Computed values

With r2SCAN, we obtain for TaCoNi2 (P4/mmm) a bulk modulus K of 252 GPa.
With PET-OMat-S (machine-learned potential), we obtain for CdPb4Se5 (I4/mmm) a bulk modulus K of 42 GPa.
Calculations on Al3N2As (I-4m2) with PET-OMAD-S (machine-learned potential) yield a bulk modulus K of 136 GPa.
With r2SCAN, we obtain for AlInSe2 (Cm) a bulk modulus K of 20 GPa.
Calculations on D022 zirconium trialuminide with r2SCAN yield a bulk modulus K of 110 GPa.
With PBEsol, we obtain for CoNa5SeO2 (P4/mmm) a bulk modulus K of 37 GPa.
Calculations on AgYTe2 (P-3m1) with r2SCAN yield a bulk modulus K of 51 GPa.
With EAM (force field), we obtain for Co2ZrMg (Fm-3m) a bulk modulus K of 136 GPa.
Calculations on rhenium oxytetrafluoride (C2/c) with rVV10 yield a bulk modulus K of 17 GPa.
Calculations on ζ-Ta4C3 (R-3m) with PBEsol yield a bulk modulus K of 304 GPa.
With EAM (force field), we obtain for PdAg (Pmmn) a bulk modulus K of 137 GPa.
Calculations on Ag2Ba (P6/mmm) with PET-OMAD-S (machine-learned potential) yield a bulk modulus K of 34 GPa.
With PET-OMat-S (machine-learned potential), we obtain for MnYCsCl6 (P-31c) a bulk modulus K of 14 GPa.
With PET-OMAD-S (machine-learned potential), we obtain for WPbCu6Se8 (F-43m) a bulk modulus K of 51 GPa.
With PBEsol, we obtain for Co4FeCr3 (I4/mmm) (remark: doubtful) a bulk modulus K of 256 GPa.
With MACE-MPA-0 (machine-learned potential), we obtain for PbSr3O4 (Pm-3m) (on the lattice of Sr3CaO4) a bulk modulus K of 105 GPa.
Calculations on AlZn2Ba4 (R-3m) with PBEsol yield a bulk modulus K of 17 GPa.
Calculations on AuSc2 (I4/mmm) with PBEsol yield a bulk modulus K of 78 GPa.
With rev-vdW-DF2, we obtain for strontium chloride (R-3m) a bulk modulus K of 19 GPa. Experimentally, SrCl2 (Fm-3m) has a bulk modulus of 34.3 GPa (195 K, from ultrasonic pulse-echo elastic constants).
With HSE06, we obtain for Au2Rh2Sr4CN (I4/mmm) a bulk modulus K of 68 GPa.
With r2SCAN, we obtain for Mn4FePtNi4 (P4mm) a bulk modulus K of 164 GPa.
Calculations on NbMo6Cr (Cmmm) with SevenNet-0 (machine-learned potential) yield a bulk modulus K of 231 GPa.
Calculations on CdPb4Te5 (I4/mmm) with PET-OMAD-S (machine-learned potential) yield a bulk modulus K of 42 GPa.
With r2SCAN, we obtain for CoAg7 (I4/mmm) a bulk modulus K of 108 GPa.